First-principles data

We ran GAM on CrF₆Hg (space group R3̄) and found that its largest spin moment on one atom is 2.107 μB.
We ran HSE06 on Mn substituting for Ir in Ca2IrInN (space group P4/mmm) (1 in 6) and found that its largest spin moment on one atom is 3.520 μB.
When NbCr2SeS5 (space group Cm) is calculated with HSE06, the largest spin moment on one atom is 2.987 μB.
When Ca₂MgO₆Ru (space group C2/m) is calculated with HSE06, the largest spin moment on one atom is 1.228 μB.
We ran HSE06 on an alpha-CoNaO₂(112̄0) slab (7.2 Å thick) and found that its largest spin moment on one atom is 2.913 μB.
We ran HSE06 on an As₃BaMn₃(101̄0) slab (space group P6₃/m) (15.0 Å thick) (remark: doubtful: the result may owe much to the strain of another method's geometry) and found that its largest spin moment on one atom is 3.644 μB.
When the C_O defect in cubic CeO₂ (2.5% C substitution) is calculated with PBEsol (remark: doubtful), the largest spin moment on one atom is 1.013 μB.
We ran r²SCAN on FeIr₃ (space group Pm3̄m) (remark: doubtful) and found that its largest spin moment on one atom is 3.276 μB.
We ran PBEsol+U on CuF₆KNaRb (space group F4̄3m) and found that its largest spin moment on one atom is 1.157 μB.
When MnO₈Pt₃ (space group R3̄m) is calculated with HSE06 (remark: not the ground state), the largest spin moment on one atom is 2.931 μB.
We ran r²SCAN on a H₂KNiO₅P(100) slab (space group Pmn2₁) (5.5 Å thick) and found that its largest spin moment on one atom is 1.635 μB.
We ran HSE06 on perovskite F₃MnRb (space group Pm3̄m) (remark: not the ground state) and found that its largest spin moment on one atom is 4.654 μB.
We ran N12 on triclinic CuO₄W (remark: not the ground state) and found that its largest spin moment on one atom is 0.575 μB. Experiment gives it an ordered moment of 0.67 μB (triclinic cuproscheelite, for Cu).
When H2CuSe2O6 (space group P21/c) is calculated with PBEsol (remark: not the ground state), the largest spin moment on one atom is 0.621 μB.
We ran r2SCAN+rVV10 on a two-dimensional (2D) nanosheet of Br₂CoCrS₂ (space group P2₁/m) (2L) and found that its largest spin moment on one atom is 3.022 μB.
We ran optPBE-vdW on CoCrO4 (space group C2/c) and found that its largest spin moment on one atom is 2.482 μB.
We ran HSE06 on the Sb_Cu⁰ defect in Cu₃Gd₃Sb₄ (space group I4̄3d) (simulation box of 40 atoms) and found that its largest spin moment on one atom is 6.908 μB.
When the Mo_Cu defect in 3R delafossite CuO₂Y (1/13 substitution) is calculated with r²SCAN (remark: doubtful: two programs disagree under PBEsol), the largest spin moment on one atom is 2.479 μB.
When I₃Mo (space group Pmmn) is calculated with r2SCAN+rVV10, the largest spin moment on one atom is 2.192 μB.
When the Ga_Sn defect in Heusler DyPd₂Sn (1/8 substitution) is calculated with r²SCAN, the largest spin moment on one atom is 4.820 μB.
When a sheet of MnTeMoO6 (space group P21212) (2 layers) is calculated with HSE03 (remark: not the ground state), the largest spin moment on one atom is 4.394 μB.
When the (11-20) surface of CsCrTe2 (space group R-3m) (6.2 Å film) is calculated with r²SCAN, the largest spin moment on one atom is 3.600 μB.
When Co₂O₆PdRh (space group R3) is calculated with r²SCAN, the largest spin moment on one atom is 2.629 μB.
When Br₅K₂Ni (space group I4mm) is calculated with HLE17, the largest spin moment on one atom is 0.858 μB.